Computed values

[PBE0@PBE] ordered MoS0.5Se1.5, two-dimensional structure, biaxially strained in plane by +0.75%: calculated smallest valence-to-conduction band gap at the same k-point = 2.592 eV
[PBE] bismuth scandate (BiScO3) (R3c): calculated smallest valence-to-conduction band gap at the same k-point = 3.239 eV
[HSE06@PBE] Mg2Zn4S5Se (P3m1): calculated smallest valence-to-conduction band gap at the same k-point = 2.756 eV
[LDA] YBi2O4Cl (P4/mmm), (110)-plane biaxial strain: +2.25%, cell clamped out of plane: calculated smallest valence-to-conduction band gap at the same k-point = 1.536 eV
[PBEsol0] Rb4PtPd (R-3m), at the lattice parameters of K4PtPd: calculated smallest valence-to-conduction band gap at the same k-point = 1.986 eV
[HSE06@PBE] TlGeI3 (R3m), +1.6% uniaxial deformation along [0001]: calculated smallest valence-to-conduction band gap at the same k-point = 1.404 eV
[HSE06@PBE] CdI2-type magnesium bromide (P-3m1): calculated smallest valence-to-conduction band gap at the same k-point = 5.538 eV [observed: band gap = 8.2 eV]
[GW (G0W0@PBE)] cubic potassium cadmium fluoride (Pm-3m): calculated smallest valence-to-conduction band gap at the same k-point = 8.075 eV
[PBE] HfSnO4 (I41/a): calculated smallest valence-to-conduction band gap at the same k-point = 2.948 eV
[PBEsol] InSc2BN4 (Cm), +0.75% equibiaxial strain in (010): calculated smallest valence-to-conduction band gap at the same k-point = 0.910 eV
[HSE06] ordered In0.5Ga0.5N (P3m1): calculated smallest valence-to-conduction band gap at the same k-point = 1.231 eV [observed: In0.5Ga0.5N (alloy, wurtzite, P63mc): band gap = 1.75 eV (film, 295 K, optical absorption)]
[PBE] thallium arsenic selenide (Tl3AsSe3) (R3m): calculated smallest valence-to-conduction band gap at the same k-point = 0.758 eV [observed: band gap = 1.3 eV]